- ZrPSe (space group I4/mmm): r2SCAN+rVV10 volumetric mass density 6.08 g/cc, cohesive energy 5.27 eV per atom, density of states at the Fermi level 0.566 per eV per atom
- γ-copper(I) bromide: r2SCAN+D4 cell volume per atom 22.3 Å³/atom [measured: volume = 23.03 Å³/atom (diffraction)]
- Ba$_2$La$_2$Ac$_2$Rh$_{11}$ (space group P$\bar{3}$m1): DFT-PBE heat of formation -0.44 eV per atom
- RaPd$_2$P$_2$ (001) (space group P4/mmm): DFT-r2SCAN work function 1.23 eV
- molybdenum disilicide (MoSi$_2$) (space group Fddd): DFT-r2SCAN volumetric mass density 6.33 g/cc, energy relative to the most stable decomposition products 87 meV atom⁻¹, cohesive energy 5.37 eV per atom, density of states at the Fermi level 0.11 per eV per atom [measured: MoSi2 (tetragonal, I4/mmm): density = 6.24 g/cm³ (X-ray density)]
- LaB$_2$N$_3$ (space group P6$_3$/mcm): r2SCAN+rVV10 volumetric mass density 4.88 g/cc, energy relative to the most stable decomposition products 41 meV atom⁻¹, cohesive energy 6.71 eV per atom
- CsSrBr3 (space group Pnma): DFT-HSE06 theoretical band gap 5.86 eV
- 4H-SiC with gallium doping of 10^17.4 cm⁻³ for a growth temperature of 1525 °C and an anion share of 1: r2SCAN (remark: an upper limit) log₁₀ of the concentration of compensating charges in cm⁻³ 12
- BN: monolayer hexagonal BN with 1 C, 1 N and 1 H added, structure c034db: PBEsol total energy change from the initial state -0.90 eV
- LaAcTh$_4$ (0001) (space group P$\bar{3}$m1): r2SCAN+rVV10 specific surface energy 0.82 J/m²
- Si: the Si(001) surface with 1 C, 1 O and 2 H added, and 1 Si removed, structure 89d050: PBEsol total energy change from the initial state -2.97 eV
- Ca$_2$Sb (001) (space group I4/mmm): DFT-PBE work function 2.65 eV
- Heusler ScCu$_2$Ga (space group Fm$\bar{3}$m): DFT-r2SCAN cell volume per atom 14.4 Å³/atom [measured: volume = 14.59 Å³/atom (diffraction)]
- Rh$_3$Cd$_2$Ge (space group P$\bar{3}$m1): DFT-r2SCAN cell volume per atom 15.3 Å³/atom
- YAgSi (210) (space group Pnma): RPBE dissociative adsorption barrier of gas-phase NH$_3$ (RPBE) 0.13 eV, RPBE activation energy for NH$_3$* dissociation 0.98 eV, transition-state energy E$_{TS}$ for dissociative adsorption of NH$_3$ with the RPBE functional 0.13 eV, DFT-RPBE adsorption energy E$_{ad}$ of molecularly adsorbed NH$_3$ -0.86 eV, final-state energy E$_{FS}$ for NH$_3$ dissociation (adjacent fragments, RPBE) -0.30 eV
- dihafnium sulfide (Hf$_2$S) (space group P6$_3$/mmc), (10$\bar{1}$0) surface: r2SCAN+rVV10 work function 4.26 eV